DFT results

[r²SCAN+rVV10] AcS (Fm-3m): volume = 28 Å³ per atom
[DFT (r2SCAN)] H6Na2Pt (P6_3mc): volume = 11 Å³ per atom
[DFT (r2SCAN)] RhSbTb (Pnma): volume = 21 Å³ per atom
[r²SCAN+rVV10] HO2Sc (Pnma): volume = 10 Å³ per atom
[r²SCAN+rVV10] Na2SnCl6 (P-31m): volume = 26 Å³ per atom
[r²SCAN+rVV10] WSi2O7 (P2): volume = 15 Å³ per atom
[DFT (r2SCAN)] Be (Im-3m): volume = 8 Å³ per atom; vs measured: Be (P63/mmc): volume = 8.11 Å³/atom (diffraction)
[r²SCAN+rVV10] As2CsPt2 (I4/mmm): volume = 25 Å³ per atom